ScBiSb2Te6, sheet / HSE06 / calculated electronic band gap 1.22 eV
Na7LiB4O10 (space group P1), -2% biaxial strain in the (001) plane / HSE06@PBE / calculated electronic band gap 5.44 eV
tetragonal barium zirconium titanium oxide (Ba₂ZrTiO₆) (space group P4/mmm), -2.4% biaxial strain parallel to (001) / HSE06 / calculated electronic band gap 3.80 eV [measured: unstrained Ba2ZrTiO6 (alloy, Pm-3m): band gap 3.3 eV (diffuse reflectance)]
ZnSnPAs (space group I212121) / PBE0 / calculated electronic band gap 1.79 eV